First-principles data

Pt₇Sb [No. 225] by vdW-DF2 → formation enthalpy -0.02 eV atom⁻¹
LaAl₂Ge₂ [No. 164], +1% strain applied along the [0001] axis by MACE-MPA-0 (machine-learned potential) → energy difference ΔE with respect to the unstrained lattice 0.382 meV/atom, uniaxial stress σ (positive in tension) 0.527 GPa
4H-germanium by DFT-LDA → mean atomic volume 22.3 Å³/atom; vs observed: Ge (Fd-3m): volume = 22.63 Å³/atom (298 K, diffraction)
zinc-blende ZnS [No. 216] by PBE0 → computed minimum direct energy gap 4.160 eV; vs observed: band gap = 3.84 eV (β, zincblende)
Hf₂NbC₂N [No. 107] by GGA-PBEsol → elastic stiffness coefficient c33 590.3 GPa, elastic stiffness coefficient c44 165.6 GPa, νH 0.217, isotropic aggregate VP 6.856 km/s, vt (polycrystal) 4.120 km/s, Debye temperature from elastic constants 600.7 K
KTaO3 [Pm-3m], -1.2% biaxial strain in the (001) plane by r²SCAN → CBM effective mass 0.41 m₀; vs observed: unstrained KTaO3 (perovskite, Pm-3m): electron mass = 0.8 m_e (density-of-states, Seebeck coefficient)
RuIrAgCu [P3m1] by r²SCAN (remark: without LO-TO splitting) → ω_max(Γ) 255 cm-1
La₃Zn₂Ag [No. 164] by GGA-PBEsol → computed band gap 0.00 eV
Tl [P63/mmc], at 0.5 GPa by GGA-PBE → mean atomic volume 31.3 Å³/atom; vs observed: Tl (P63/mmc) at ambient pressure: volume = 28.04 Å³/atom (5 K, diffraction)
NaAlGa [No. 129], using the NaAlSi cell parameters by GGA-PBEsol (remark: doubtful) → intrinsic resistivity at 300 K 24.5 μΩ·cm
Mo₂AsP [No. 187] by DFT-LDA → electronic density of states near the Fermi level (within about 0.2 eV) 0.417 states/eV per atom, average Fermi velocity 5.882 10⁵ m/s
IrAgCu₂ [No. 156] by GGA-PBEsol → bulk elastic modulus 195 GPa
MgGeN₂ (magnesium germanium nitride) [No. 166] by GGA-PBEsol → bulk elastic modulus 198 GPa
Al₃P₂N [No. 36] by GGA-PBEsol → formation enthalpy -0.79 eV atom⁻¹
B1 burnt lime, under 4 GPa by GGA-PBEsol → bulk elastic modulus 133 GPa; vs observed: CaO (Fm-3m) at ambient pressure: bulk modulus = 112 GPa (298 K, isothermal)
KO₃Br [No. 160], (0001) plane strained biaxially by +2.4% by GLLB-SC → CBM effective mass 0.75 m₀
damiaoite (PtIn₂) by GGA-PBEsol → electronic density of states near the Fermi level (within about 0.2 eV) 0.376 states/eV per atom, average Fermi velocity 11.42 10⁵ m/s, direction-averaged Drude plasma frequency 7.815 eV, direction-averaged ρλ 9.457 10⁻¹⁶ Ω m²
wurtzite zinc monoxide, (0001) plane strained biaxially by -1.5% by RPBE → energy difference ΔE with respect to the unstrained lattice 3.244 meV/atom, average of the two in-plane principal stresses (tension taken as positive) -2.984 GPa
NbIr [No. 123] by GGA-PBEsol → bulk elastic modulus 282 GPa; vs observed: bulk modulus = 301 GPa (CuAu type)
RbIn [No. 227] by GGA-PBEsol (remark: doubtful) → electronic density of states near the Fermi level (within about 0.2 eV) 0.165 states/eV per atom
zinc-blende aluminium arsenide [No. 216] by GW (G0W0@PBE) → computed band gap 2.02 eV; vs observed: band gap = 2.2 eV (298 K)
rhombohedral potassium metaniobate, -0.5% strain applied along the [0001] axis by GGA-PBEsol → energy difference ΔE with respect to the unstrained lattice 0.255 meV/atom, uniaxial stress σ (positive in tension) -1.049 GPa
HfTiN₂ [No. 129] by PET-MAD-S 1.6 (machine-learned potential) → formation enthalpy -1.94 eV atom⁻¹
bcc elemental lithium, under 3 GPa by GGA-PBEsol → mean atomic volume 17.0 Å³/atom; vs observed: Li (Im-3m) at ambient pressure: volume = 21.61 Å³/atom (293 K, diffraction)
ceria (CeO2) [Fm-3m], -1.5% biaxial strain in the (001) plane by r²SCAN (remark: doubtful) → orientationally averaged effective hole mass (harmonic average) 1.378 m₀
cubic BaF2 [Fm-3m], -3% biaxial strain in the (111) plane, other dimensions held by GGA-PBEsol → energy difference ΔE with respect to the unstrained lattice 18.09 meV/atom, average of the two in-plane principal stresses (tension taken as positive) -4.891 GPa
B1 strontium monotelluride, -2% strain applied along the [001] axis by PW91 → energy difference ΔE with respect to the unstrained lattice 3.911 meV/atom, uniaxial stress σ (positive in tension) -1.662 GPa
Os [P63/mmc], +0.8% biaxial strain in the (0001) plane by GGA-PBEsol → mean atomic volume 14.1 Å³/atom; vs observed: unstrained Os (P63/mmc): volume = 13.99 Å³/atom (diffraction)
anti-rutile dititanium nitride by r²SCAN → product of resistivity and electron mean free path along the c direction 7.396 10⁻¹⁶ Ω m²
MgPbSe₂ [No. 166] by GGA-PBE → computed minimum direct energy gap 1.050 eV
rock-salt tin antimonide [No. 225] by GGA-PBEsol (remark: without LO-TO splitting) → ω_max(Γ) 87 cm-1
Ga₄P₃As [No. 115] by GGA-PBEsol → Debye temperature from elastic constants 404.0 K